DFT results

trigonal Cs₄Ni₂Co₂O₉ (space group P3̄m1, No. 164) / r2SCAN / volume: 21.2 Å³/atom
tetragonal HfNiBC (space group P4/nmm, No. 129) / r2SCAN / magnetization M: 0.00 μ_B/atom
hexagonal Be₃NbN₃ (space group P6̄m2, No. 187) / r2SCAN / volume: 7.9 Å³/atom
monoclinic K₂LiVCl₆ (space group C2/m, No. 12) / r2SCAN+U+rVV10 / D_calc: 2.43 g/cm^3 / energy above the convex hull of competing phases: -11 meV/atom
rhombohedral NaV₃O₆(SO₄)₂ (space group R32, No. 155) / r2SCAN / ΔEf: -2.00 eV atom⁻¹
orthorhombic Mn₃CoSi (space group Cmcm, No. 63) / r2SCAN+rVV10 / ΔEf: -0.29 eV atom⁻¹
cubic Sr₂MnVO₆ (space group Fm3̄m, No. 225) / r2SCAN / volume: 11.1 Å³/atom
monoclinic Nb₂ClF₇ (space group Cm, No. 8) / r2SCAN+rVV10 / ΔEf: -3.01 eV atom⁻¹
tetragonal ThCuSn (space group I4₁md, No. 109) / PBE (remark: metallic, and in good metals electrons carry most of the heat) / average sound velocity vm: 2.39 km/s / maximum sound velocity over all directions: 4.17 km/s / lowest elastic wave velocity along any direction: 1.98 km/s / polycrystalline acoustic impedance: 38.0 MRayl / amorphous limit of the lattice thermal conductivity at 300 K from the Cahill model: 0.53 W m-1 K-1
delafossite YCuO₂ (space group R3̄m, No. 166) / r2SCAN / volume: 15.3 Å³/atom
orthorhombic SO₂ (space group Aea2, No. 41) / HSE06 / calculated band-gap energy: 4.09 eV
monoclinic TbMnMoO₆ (space group P2₁, No. 4) / a learned potential, on a structure that the potential relaxed and DFT didn't / MLIP-relaxed volume (no DFT relaxation): 12.11 Å³/atom / MLIP formation energy (MLIP-relaxed structure, no DFT relaxation): -2.561 eV atom⁻¹ / ML-potential decomposition energy (negative if stable, structure relaxed by the potential and not by DFT): 59 meV/atom
tetragonal Fr₂InBr₅ (space group P4/mmm, No. 123) / r2SCAN+rVV10 / calculated band-gap energy: 2.23 eV
tetragonal RbBa₄Sb₃O (space group I4/mcm, No. 140) / r2SCAN+rVV10 / D_calc: 5.11 g/cm^3 / energy above the convex hull of competing phases: -29 meV/atom / atomisation energy per atom: 3.90 eV atom⁻¹
monoclinic CuSbF₅ (space group P2₁, No. 4) / r2SCAN / maximum on-site magnetic moment: 0.74 μB / magnetization: 0.00 T / E(lowest non-FM order) − E(FM): -36 meV per magnetic atom
As2Se3 (space group C2/m) / r2SCAN+D4 / ΔEf: -0.12 eV atom⁻¹ [experimental value: As2Se3 (P21/c): formation enthalpy -86.11 kJ/mol (powder, 298.15 K, fluorine combustion calorimetry)]
triclinic Cr₂F₅ (space group P1̄, No. 2) / r2SCAN+U / D_calc: 3.35 g/cm^3 / energy above the convex hull of competing phases: 28 meV/atom
orthorhombic NaOH (space group Pnma, No. 62) / PBE / volume: 12.9 Å³/atom [experimental value: NaOH (P21/m): volume 10.98 Å³/atom (diffraction)]
rhombohedral TlBa₂PaO₆ (space group R3̄, No. 148) / HSE06 / calculated band-gap energy: 4.09 eV
hexagonal CaIn₂Bi₂ (space group P6₃/mmc, No. 194) / PBE / ΔEf: -0.31 eV atom⁻¹
monoclinic PdGeS (space group Cc, No. 9) / HSE06 / calculated band-gap energy: 0.90 eV
monoclinic Na₂PtO₃ (space group C2/m, No. 12) / r2SCAN / magnetization M: 0.00 μ_B/atom
V7Ga (space group Im-3m) / PBE / magnetization M: 0.00 μ_B/atom
antiperovskite Mn3SnN (space group Pm-3m) / r2SCAN / D_calc: 7.24 g/cm^3 / energy above the convex hull of competing phases: -8 meV/atom / atomisation energy per atom: 3.88 eV atom⁻¹ / total DOS at the Fermi energy: 0.32 per eV per atom
rhombohedral Ba₂Cd₁₇ (space group R3̄m, No. 166) / r2SCAN / D_calc: 7.88 g/cm^3 / energy above the convex hull of competing phases: 12 meV/atom / atomisation energy per atom: 1.38 eV atom⁻¹ / total DOS at the Fermi energy: 0.39 per eV per atom
Na2Ir2SnC (space group Immm) / r2SCAN / ΔEf: 0.07 eV atom⁻¹
orthorhombic Na₂Ta₃W₆H₁₁ (space group Imm2, No. 44) / r2SCAN / ΔEf: -0.12 eV atom⁻¹
rhombohedral MnFeO₃ (space group R3, No. 146) / r2SCAN+U / magnetization M: 0.20 μ_B/atom
Na3PO4 (space group I-42m) / HSE06 / calculated band-gap energy: 5.70 eV
cubic La₃Te₄ (space group I4̄3d, No. 220) / PBE / D_calc: 6.77 g/cm^3 / energy above the convex hull of competing phases: 1 meV/atom / atomisation energy per atom: 4.80 eV atom⁻¹ / total DOS at the Fermi energy: 0.99 per eV per atom
Ruddlesden-Popper Sr2TiO4 (space group I4/mmm) / HSE06 / ΔEf: -3.16 eV atom⁻¹ [experimental value: formation enthalpy -2288 kJ/mol (298 K, Kubaschewski's thermochemical tables)]
K2CuMnCl6 (space group P4/m) / r2SCAN+rVV10 / D_calc: 2.99 g/cm^3 / atomisation energy per atom: 3.42 eV atom⁻¹ / total DOS at the Fermi energy: 0.164 per eV per atom